According to PET-OMAD-S (machine-learned potential), In4B2P3Sb3 (space group P3m1) has a lowest ω_opt(Γ) (< 0 if imaginary) of 23.51 cm^-1. At the PBE+D3(BJ) level, Mo4S5Se3 (space group Pm) (Pm order with 55% unlike pairs) shows a density ρ of 5.946 g/cm^3, a mean nearest-neighbour distance of 2.429 Å, a lattice parameter along the a axis of 5.524 Å, a lattice parameter b of 3.195 Å, a lattice constant c of 12.36 Å and a conventional-cell β of 90.47 deg. At the DFT-PBEsol level, TaWMo (space group Fmm2) (+0.8% biaxial strain in the (001) plane) shows a mean density of states in a window of roughly ±0.2 eV centred on EF of 0.470 states/eV per atom and an average band velocity magnitude at EF of 7.772 10⁵ m/s. According to DFT-PBE, AuCu3-type In₃Sc has an average volume per atom of 23.1 Å³/atom. Measurements on it find a volume of 22.18 Å³/atom (diffraction). At the DFT-PBEsol level, delta′-dititanium nitride shows a density ρ of 4.923 g/cm^3, a mean nearest-neighbour distance of 2.031 Å, a lattice parameter along the a axis of 4.108 Å, a lattice constant c of 8.775 Å and a mean distance d_avg of the 3 nearest atoms from the Ti site of 2.051 Å. Experimentally, it has a = 4.14, c = 8.805 Å (diffraction). Experimentally, Ti2N (P42/mnm) has a density of 4.91 g/cm³ (X-ray density). According to DFT-PBEsol, hexagonal close-packed platinum ((0001) biaxial strain, ε = +3%) has a mean density of states in a window of roughly ±0.2 eV centred on EF of 2.256 states/eV per atom, an average band velocity magnitude at EF of 3.019 10⁵ m/s, an energy difference ΔE with respect to the unstrained lattice of 32.03 meV per atom and a mean biaxial stress (tension positive) of 9.045 GPa. According to HSE06@PBE, BAl₂N₃ (space group P3m1, trigonal) has a theoretical energy band gap of 4.33 eV. According to DFT-PBEsol, Zr3CN2 (space group Immm) (+1% uniaxial strain along [001]) has a d_max from N to its first coordination shell of 2.322 Å and an average strain perpendicular to the loading direction of -0.226 %. At the DFT (r2SCAN) level, WIrO₅ (space group Amm2, orthorhombic) (remark: doubtful: it includes the strain energy of another functional's geometry) shows an E_form of -1.50 eV per atom. According to HSE06@PBE, a nanosheet of Bi₂SrO₄ has a theoretical energy band gap of 4.08 eV. According to HSE06@PBE, vacancy-ordered double perovskite rubidium hexabromostannate (space group Fm-3m, cubic) ((110) biaxial strain, ε = +1%) has a theoretical energy band gap of 2.32 eV. At the HSE06@PBE level, TaAg₂SbO₆ (space group R-3, rhombohedral) shows a theoretical energy band gap of 3.38 eV. At the DFT-PBE level, NbTaLi₂O₆ (space group R3, rhombohedral) shows an average volume per atom of 10.8 Å³/atom. According to HSE06@PBE, SrCl2 (space group Pnnm) has a theoretical energy band gap of 6.72 eV. Experiment gives SrCl2 (Fm-3m) a band gap of 7.5 eV. At the DFT (LDA) level, MoW₃O₁₂ (space group P4/mmm, tetragonal) (at p = 3 GPa) shows a relative volume variation of -1.149 %. At the DFT-PBEsol level, Al₂PAs (space group R3m, rhombohedral) shows a lowest ω_opt(Γ) (< 0 if imaginary) of 85.15 cm^-1 and an ε∞ (isotropic average) of 8.903. According to r2SCAN+SOC, K2PdAgF6 (space group Fm-3m) has a mean density of states in a window of roughly ±0.2 eV centred on EF of 0.392 states/eV per atom. According to DFT (LDA), SiP2O7 (space group P63/m) (+2% biaxial strain in the (0001) plane) (remark: doubtful) has a direction-averaged hole mass mh (harmonic mean) of 1.764 m_e. According to DFT-PBE, WGeSi (space group Cmmm, orthorhombic) ((001) biaxial strain, ε = -2.4%) has a lattice parameter along the a axis of 4.542 Å, a lattice parameter b of 7.882 Å, a lattice constant c of 4.689 Å, a density ρ of 11.26 g/cm^3, a mean nearest-neighbour distance of 2.600 Å and a minimum distance from Si to its nearest neighbors of 2.561 Å. At the MACE-MPA-0+D3(BJ) (machine-learned potential) level, NbTaNa₂O₆ (space group R3, rhombohedral) (+2.25% shear, axes [1-100] and [0001]) shows an energy difference ΔE with respect to the unstrained lattice of 0.603 meV per atom and a τ_shear of 0.654 GPa. According to HSE06@PBE, Al₃In₅N₈ (space group C2/m, monoclinic) (+1% biaxial strain in (010), no Poisson relaxation) has a theoretical lowest direct band-gap energy E_dir of 2.116 eV. According to DFT (r2SCAN), Ag₆CSe (space group P-6m2, hexagonal) (remark: doubtful: it includes the strain energy of another functional's geometry) has an E_form of 0.64 eV per atom. At the DFT-PBEsol level, ZnCdMgSe₃ (space group P3m1, trigonal) shows an E_form of -0.79 eV per atom. At the rev-vdW-DF2 level, NbMoPt6 (space group P-6m2) (-1% uniaxial strain along [0001]) shows a theoretical energy band gap of 0.00 eV. According to DFT-PBEsol, Ba2SrTi3O9 (space group Amm2) (-1.2% biaxial strain in the (001) plane) has an average volume per atom of 12.2 Å³/atom. At the LAK level, Al₂NP (space group R3m, rhombohedral) ((0001) biaxial strain, ε = +0.75%) shows a theoretical lowest direct band-gap energy E_dir of 0.320 eV. According to DFT (LDA), GaPtZn₂ (space group F-43m, cubic) has an average volume per atom of 13.9 Å³/atom. At the PET-OMAD-S (machine-learned potential) level, Be₄CdS₅ (space group R3m, rhombohedral) shows a Hill shear modulus of 44.78 GPa, a VRH-averaged elastic modulus E of 113.5 GPa, a C11 of 136.4 GPa, a C12 of 48.94 GPa, a C13 of 43.40 GPa and a C33 of 194.5 GPa. According to PET-OMat-S+D3(BJ) (machine-learned potential), ZrSiC₂ (space group P6₃mc, hexagonal) has a lowest ω_opt(Γ) (< 0 if imaginary) of 46.17 cm^-1. At the PET-MAD-S 1.6 (machine-learned potential) level, Cu2PbGeS4 (space group I-4) (-1.2% biaxial strain in the (001) plane) shows an energy difference ΔE with respect to the unstrained lattice of 0.930 meV per atom and a mean biaxial stress (tension positive) of -0.578 GPa. At the DFT-PBEsol level, Ti₂GeO₆ (space group C222, orthorhombic) (+1.2% [100] uniaxial strain) shows an energy difference ΔE with respect to the unstrained lattice of 0.382 meV per atom and a uniaxial stress σ (positive in tension) of 0.626 GPa. According to PBE0@PBE, hafnium germanate (space group Cmmm, orthorhombic) has a theoretical energy band gap of 4.16 eV.